DFT results

breithauptite (NiSb) in P63/mmc was studied in PBEsol with spin–orbit coupling, where its a-axis resistivity at 300 K equals 8.2 μΩ·cm and its resistivity parallel to c at 300 K equals 11 μΩ·cm.
Within r2SCAN, NbVP in Pnma is found to have an a-axis resistivity at 300 K of 30 μΩ·cm, a resistivity ρb at T = 300 K of 43 μΩ·cm and a resistivity parallel to c at 300 K of 43 μΩ·cm.
Cu2Cd Laves phase in P63/mmc was studied in r2SCAN, where its a-axis resistivity at 300 K equals 6.5 μΩ·cm and its resistivity parallel to c at 300 K equals 8.0 μΩ·cm.
Within PBEsol, FeCo4 in I4/m is found to have an a-axis resistivity at 300 K of 3.3 μΩ·cm and a resistivity parallel to c at 300 K of 3.7 μΩ·cm.
Within r2SCAN, HfGeTe in P4/nmm is found to have an a-axis resistivity at 300 K of 11 μΩ·cm and a resistivity parallel to c at 300 K of 190 μΩ·cm.
TiW3 in Immm was studied in PBEsol with spin–orbit coupling, where its a-axis resistivity at 300 K equals 9.1 μΩ·cm, its resistivity ρb at T = 300 K equals 12 μΩ·cm and its resistivity parallel to c at 300 K equals 16 μΩ·cm.
LaPtIn in P-62m was studied in PBEsol with spin–orbit coupling, where its a-axis resistivity at 300 K equals 86 μΩ·cm and its resistivity parallel to c at 300 K equals 45 μΩ·cm.
Within PBEsol with spin–orbit coupling, Ta2Ge in I4/mcm is found to have an a-axis resistivity at 300 K of 94 μΩ·cm and a resistivity parallel to c at 300 K of 62 μΩ·cm. Measurements on Ta2Ge (phase not stated) find a resistivity of 330 μΩ cm (298 K).
Cu6Zn in R-3 was studied in r2SCAN, where its a-axis resistivity at 300 K equals 2.3 μΩ·cm and its resistivity parallel to c at 300 K equals 2.4 μΩ·cm.
Sc3Zr5N8 in R-3m was studied in r2SCAN, where its a-axis resistivity at 300 K equals 16 μΩ·cm and its resistivity parallel to c at 300 K equals 17 μΩ·cm.
Within PBEsol with spin–orbit coupling, kotulskite (PdTe) in P63/mmc is found to have an a-axis resistivity at 300 K of 31 μΩ·cm and a resistivity parallel to c at 300 K of 22 μΩ·cm. In experiments on PdTe (P63/mmc), the resistivity is 61.7 μΩ cm (NiAs-type hexagonal, single crystal, 300 K, four-probe resistivity).
MnIrZn2 in I4/mmm was studied in PBEsol, where its a-axis resistivity at 300 K equals 12 μΩ·cm and its resistivity parallel to c at 300 K equals 6.9 μΩ·cm.
Within r2SCAN, Nb5AlP2 in I4/mcm is found to have an a-axis resistivity at 300 K of 37 μΩ·cm and a resistivity parallel to c at 300 K of 29 μΩ·cm.
Within PBEsol, Fe3Co4Al in P4/mmm is found to have an a-axis resistivity at 300 K of 4.4 μΩ·cm and a resistivity parallel to c at 300 K of 4.2 μΩ·cm.
Within PBEsol, Co4Al3Si in P4/mmm is found to have an a-axis resistivity at 300 K of 6.9 μΩ·cm and a resistivity parallel to c at 300 K of 7.2 μΩ·cm.
Within r2SCAN, Ti4C3O in Cmmm is found to have an a-axis resistivity at 300 K of 19 μΩ·cm, a resistivity ρb at T = 300 K of 15 μΩ·cm and a resistivity parallel to c at 300 K of 15 μΩ·cm.